First-principles data

Formula & Space group & System & Functional & Calculated band gap [eV] & expt. \\
\hline
r-BN & R3m & sheet, 3 layers & HSE06@PBE & 5.58 & BN (R3m): optical gap = 6.15 eV (film, 1 layer, 4 K, deep-UV reflectance contrast) \\